| Crystal | Symmetry | System | Method | Result | observed |
|---|---|---|---|---|---|
| ScV4C4 | I4/m | - | DFT (PBEsol) | formation energy -0.6 eV atom⁻¹ | - |
| GdO(OH) | Pmn21 | - | r2SCAN meta-GGA | total magnetic moment per atom 0.0 Bohr magnetons per atom | - |
| YMnSi | P4/nmm | - | DFT (PBE) | cell volume per atom 18 A^3/atom | - |
| TiNb2Sn | P42/mmc | - | DFT (PBE) | formation energy -0.2 eV atom⁻¹ | - |
| Pb3ZrF10 | Cmcm | - | PBE0 | formation energy -3.0 eV atom⁻¹ | - |
| η-Hf3N2 | R-3m | - | r2SCAN meta-GGA | density 13.50 g/cm^3; cohesive energy per atom 7.34 eV atom⁻¹; N(EF) 0.25 per eV per atom | - |
| CeFe3Si2 | P6/mmm | - | r2SCAN meta-GGA | cell volume per atom 15 A^3/atom | - |
| Cs2TlF3 | P-3m1 | - | HSE06 hybrid DFT | cell volume per atom 26 A^3/atom | - |
| BaSrFeNbO6 | F-43m | - | r2SCAN meta-GGA | formation energy -2.9 eV atom⁻¹ | - |
| Hg3SeS3 | P1 | - | r2SCAN+rVV10 | formation energy -0.2 eV atom⁻¹ | - |
| Tl2InGaTe4 | I-42m | - | r2SCAN+rVV10 | total magnetic moment per atom 0.0 Bohr magnetons per atom | - |
| HfZrCo6B4 | P6/mmm | - | r2SCAN meta-GGA | density 9.14 g/cm^3; E_compound − E_competing phases 53 meV atom⁻¹; cohesive energy per atom 5.91 eV atom⁻¹; N(EF) 0.38 per eV per atom | - |
| Ni8FeS8 | Fm-3m | pair: Fe Ni | a learned potential | lowest two-atom swap energy from a machine-learned potential (MLIP-relaxed cells, no DFT relaxation) 0.19 eV; MLIP energy of the most stable alternative ordering relative to the crystal (smallest cells, or any cell if clearly below the crystal, relaxed with the MLIP but not DFT) 3 meV atom⁻¹ | - |
| BaLa2S4 | I-42d | - | HSE06 hybrid DFT | calculated smallest valence-to-conduction band separation at the same k-point 3.06 eV | - |
| MgNi7 | Fm-3m | - | r2SCAN meta-GGA | cell volume per atom 11 A^3/atom | - |
| PdSeCl | C2/m | - | r2SCAN+rVV10 | density 5.32 g/cm^3; E_compound − E_competing phases 32 meV atom⁻¹; cohesive energy per atom 3.35 eV atom⁻¹ | - |
| Ti2NbAu | Ama2 | - | r2SCAN meta-GGA | cell volume per atom 17 A^3/atom | - |
| ZrGeTe | P4/nmm | - | DFT (PBE) | cell volume per atom 22 A^3/atom | volume = 21.42 Å³/atom (diffraction) |
| Ag3Sb | Pmm2 | - | DFT (PBE) | formation energy 0.1 eV atom⁻¹ | formation enthalpy = -0.5199 kJ/mol (powder, EMF) |
| rock-salt RbI | Fm-3m | - | r2SCAN meta-GGA | total magnetic moment per atom 0.0 Bohr magnetons per atom | - |
| LaRhC2 | Amm2 | - | r2SCAN meta-GGA | density 7.33 g/cm^3; E_compound − E_competing phases 22 meV atom⁻¹; cohesive energy per atom 6.58 eV atom⁻¹; N(EF) 0.15 per eV per atom | - |
| FeVMoO7 | R-3 | - | r2SCAN+U | average altermagnetic (AM) splitting of opposite-spin bands 0.000 eV; maximum altermagnetic splitting ΔE_max 0.00 eV; degree of spin polarisation of a current flowing in the best direction 0.0 % | - |
| Sr2NiFeO6 | Fm-3m | - | r2SCAN+U | maximum local moment m_max 3.23 Bohr magnetons; magnetization 0.49 T; magnitude of the spin polarisation of the Fermi-level density of states 21 %; energy gain of the FM state over the most stable alternative spin configuration 122 meV per magnetic atom | SrFe0.5Ni0.5O3 (alloy, Pm-3m): saturation moment per atom = 0.36 μB (5 K, SQUID magnetometry) |
| LiBH4 | P63mc | - | r2SCAN meta-GGA | calculated energy gap 6.7 eV | - |
| PbPtF6 | R-3 | - | r2SCAN meta-GGA | formation energy -2.0 eV atom⁻¹ | - |
| MgRu4Sn3 | Im-3m | - | r2SCAN meta-GGA | formation energy -0.2 eV atom⁻¹ | - |
| ThCuPO | P4/nmm | - | r2SCAN meta-GGA | G-modulus 80.6 GPa; elastic modulus (E) 204 GPa | - |
| Mn2FeMoO6 | R3 | - | r2SCAN meta-GGA | maximum local moment m_max 4.01 Bohr magnetons; magnetization 0.43 T; energy gain of the FM state over the most stable alternative spin configuration -101 meV per magnetic atom | ordered moment = 4 μB (for Mn, 10 K, powder neutron diffraction) |
| BiMgO2Br | P4mm | - | r2SCAN+rVV10 | cell volume per atom 19 A^3/atom | - |
| K3NiF6 | I4/mmm | - | r2SCAN+U | formation energy -2.6 eV atom⁻¹ | - |
| Fe5Co3 | R-3m | - | r2SCAN meta-GGA | calculated energy gap 0.0 eV | - |
| NiPt | Pnma | - | DFT (PBE) | total magnetic moment per atom 0.6 Bohr magnetons per atom | Ni0.5Pt0.5 (alloy, Fm-3m): saturation moment per atom = 0.22 μB (average moment per atom) |